YTiRuO6 (space group P312, No. 149) | DFT (r2SCAN) (remark: without LO-TO splitting) | highest zone-center phonon frequency 705 cm-1
NaHoF4 (space group I41/a) | r2SCAN0 (remark: without LO-TO splitting) | highest zone-center phonon frequency 491 cm-1
wurtzite lithium chloride | DFT (r2SCAN) (remark: without LO-TO splitting) | highest zone-center phonon frequency 375 cm-1; vs measured: LiCl (Fm-3m): highest zone-centre phonon 201 cm⁻¹ (film, far-infrared transmission)
SrGa2TiN4 (space group P3121) | DFT (r2SCAN) (remark: without LO-TO splitting) | highest zone-center phonon frequency 762 cm-1
ordered Ga0.5Al0.5Sb0.75As0.25 (space group P-4m2, No. 115) | r2SCANh (remark: without LO-TO splitting) | highest zone-center phonon frequency 354 cm-1
Hf2TiO6 (space group Pbcn) | DFT (r2SCAN) (remark: without LO-TO splitting) | highest zone-center phonon frequency 819 cm-1
monoclinic LiVO3 (space group C2/c) | DFT (r2SCAN) (remark: without LO-TO splitting) | highest zone-center phonon frequency 1005 cm-1
lead perrhenate (space group P-3, No. 147) | DFT (r2SCAN) (remark: without LO-TO splitting) | highest zone-center phonon frequency 1010 cm-1
silica (space group I-42d, No. 122) | DFT (r2SCAN) (remark: without LO-TO splitting) | highest zone-center phonon frequency 1226 cm-1; vs measured: SiO2 (rutile (stishovite), P42/mnm): highest zone-centre phonon 967 cm⁻¹ (Raman scattering)
NdTiNbO6 (space group P21/c) | r2SCANh (remark: without LO-TO splitting) | highest zone-center phonon frequency 880 cm-1
BiSbOSe2 (space group C2/m, No. 12) | HSE06+D3 (remark: without LO-TO splitting) | highest zone-center phonon frequency 600 cm-1
BeSiP2 (space group I-42d, No. 122) | DFT (r2SCAN) (remark: without LO-TO splitting) | highest zone-center phonon frequency 595 cm-1
MgAu2O4 (space group I4_1/a, No. 88) | B3LYP (remark: without LO-TO splitting) | highest zone-center phonon frequency 633 cm-1
chalcopyrite BeSiAs2 | DFT (r2SCAN) (remark: without LO-TO splitting) | highest zone-center phonon frequency 553 cm-1
Cu2MnTi2O8 (space group C2/m, No. 12) | r2SCAN+U (remark: without LO-TO splitting) | highest zone-center phonon frequency 713 cm-1
LiMgGeSi2N5 (space group P21) | DFT (r2SCAN) (remark: without LO-TO splitting) | highest zone-center phonon frequency 1040 cm-1